compound & symmetry & system & functional & remark & result & experimental value \\
\hline
CaF2 & - & (010) film, about 7 Å thick, with Cl for the outermost F & HSEsol & - & calculated VBM–CBM gap 7.47 eV & - \\
B20 manganese monosilicide & P2$_{1}$3, No. 198 & (001) facet, 4.5 Å film & DFT (PBEsol) & - & vacuum work function 4.46 eV & - \\
TiVCo$_{2}$Si$_{2}$ & P2$_{1}$/m, No. 11 & (010) facet, 7.2 Å film & DFT (LDA) & - & vacuum work function 4.81 eV & - \\
GaAlP$_{2}$ & Cm, No. 8 & nickel on the aluminum site (NiAl) (site 1 of 2), 25% Ni & DFT (PBEsol) & - & lattice parameter along the a axis 12.64 Å; lattice parameter b 3.824 Å; cell parameter along the c axis 6.605 Å; average distance from the dopant site to its 4 nearest neighbors 2.191 Å; volume change per atom -3.250 % & - \\
α-bismuth oxide & P2$_{1}$/c, No. 14 & (010) facet, 16.2 Å film & PBE+D4 & - & VBM depth below vacuum 5.00 eV & - \\
B20 nickel monosilicide & P2$_{1}$3, No. 198 & (001) facet, 6.7 Å film & WC & - & vacuum work function 4.56 eV & NiSi (Pnma): work function = 4.82 eV \\
RbLi2H3 & P-3m1 & (11-20) facet, 10.0 Å film & DFT (r2SCAN) & doubtful: the cells may differ in a second way, such as a distortion that only some of them made, so their differences needn't come from the stated change & conduction band minimum below the vacuum level 0.36 eV & - \\
chalcopyrite zinc germanium phosphide & - & - & DFT (LDA) & - & lattice parameter along the a axis 5.389 Å; cell parameter along the c axis 10.62 Å & a = 5.465, c = 10.771 Å (chalcopyrite, 298 K) \\
Ta$_{2}$AsP & P$\bar{6}$m2, No. 187 & (11$\bar{2}$0) facet, 10.0 Å film & revPBE & - & vacuum work function 3.89 eV & - \\
YScInN$_{3}$ & I4mm, No. 107 & (110) facet, 9.3 Å film & DFT (PBEsol) & - & surface energy 0.98 J/m2 & - \\
GaAl$_{2}$P$_{3}$ & Imm2, No. 44 & (100) facet, 7.7 Å film & BLYP+D3(BJ) & - & VBM depth below vacuum 5.27 eV & - \\
LaYSc2O6 & Cm & (010) surface, 3.5 Å film & DFT (LDA) & - & VBM depth below vacuum 5.55 eV & - \\
Fe$_{2}$SbAsS$_{2}$ & P$\bar{1}$, No. 2 & (010) facet, 10.8 Å film & WC & doubtful: it includes the strain energy of another functional's geometry & surface energy 1.40 J/m2 & - \\
MgZn$_{3}$O$_{4}$ & Amm2, No. 38 & (010) facet, 7.7 Å film & DFT (LDA) & doubtful: the gap is so narrow that the bands may be crossed or inverted & calculated min. direct gap 0.087 eV & Mg0.25Zn0.75O (alloy, wurtzite, P63mc): band gap = 3.8 eV (film, 300 K, optical absorption) \\
β-molybdenum monoboride & Cmcm, No. 63 & (001) facet, 10.7 Å film & r2SCAN+rVV10 & - & vacuum work function 4.35 eV & - \\
L11 NiCu & - & (10$\bar{1}$0) facet, 6.4 Å film & revPBE & doubtful: it includes the strain energy of another functional's geometry & surface energy 1.76 J/m2 & - \\
corundum-type rhodium(III) oxide & - & - & DFT (PBE) & - & calculated VBM–CBM gap 0.61 eV & band gap = 1.4 eV (I) \\
BaNi$_{2}$As$_{2}$ & C2/m, No. 12 & (001) facet, 11.7 Å film & DFT (PBEsol) & - & vacuum work function 4.21 eV & - \\
epsilon-molybdenum trioxide & - & nanosheet, 2 layers & HSE06@PBE & - & calculated min. direct gap 4.194 eV & MoO3 (orthorhombic alpha-MoO3, Pnma): smallest direct gap = 3.2 eV (nanostructure, diffuse reflectance spectroscopy) \\
Al$_{2}$NP & P3m1, No. 156 & (11$\bar{2}$0) facet, 7.0 Å film & DFT (PBE) & - & calculated VBM–CBM gap 1.53 eV & - \\
TaNb2N3 & Cm & (010) surface, 7.3 Å film & DFT (r2SCAN) & - & vacuum work function 4.29 eV & - \\
hafnium phosphide & Fm$\bar{3}$m, No. 225 & (001) facet, 10.5 Å film & DFT (PBE) & - & density of states within about 0.2 eV of the Fermi energy 0.584 states/eV per atom & - \\
GeSi$_{7}$ & Pm, No. 6 & tin on the germanium site (SnGe), 1 in 4 & DFT (PBEsol) & - & substitution energy E$_{sub}$ 0.49 eV & - \\
WNbS$_{2}$Se$_{2}$ & P3m1, No. 156 & neutral antisite selenium on the sulfur sublattice (SeS) (next to 3 Nb), 24-atom cell & DFT (LDA) & - & density of states within about 0.4 eV of the Fermi energy 0.381 states/eV per atom & - \\
niobium pentoxide & Pmmn, No. 59 & - & DFT (PBE) & - & average volume per atom 14.5 Å³/atom & Nb2O5 (C2/c): volume = 11.91 Å³/atom (diffraction) \\
NiCu$_{5}$ & C2/m, No. 12 & (100) facet, 18.4 Å film & RPBE & doubtful: it includes the strain energy of another functional's geometry & surface energy 1.09 J/m2 & - \\
BaCaSi4 & C2221 & (110) surface, 19.5 Å film & PBE+D3(BJ) & - & density of states within about 0.2 eV of the Fermi energy 0.264 states/eV per atom & - \\
SnMoS$_{4}$ & P$\bar{6}$m2, No. 187 & tantalum on the molybdenum site (TaMo), 1 in 4 & r2SCAN+rVV10 & doubtful: it includes the strain energy of another functional's geometry & substitution energy E$_{sub}$ -1.23 eV & - \\
Bi$_{2}$Sb$_{2}$SeTe$_{5}$ & - & neutral antisite tellurium on the antimony sublattice (TeSb) (next to 6 Te) in a sheet, 20-atom cell & DFT (PBEsol) & - & thickness excluding van der Waals radii 7.491 Å; average displacement of first-nearest-neighbor atoms away from the defect site 0.079 Å; maximum host-atom displacement Δr$_{max}$ 0.352 Å & - \\
LaNiBN & P4/nmm, No. 129 & - & AM05 & - & density of states within about 0.4 eV of the Fermi energy 0.426 states/eV per atom & - \\
L12 Fe$_{3}$Pt & Pm$\bar{3}$m, No. 221 & (111) facet, 8.5 Å film & DFT (LDA) & doubtful & net magnetization 2.05 μB per atom & - \\
AlCu & P4/mmm & (110) surface, 5.9 Å film & DFT (PBEsol) & - & density of states within about 0.2 eV of the Fermi energy 0.362 states/eV per atom & - \\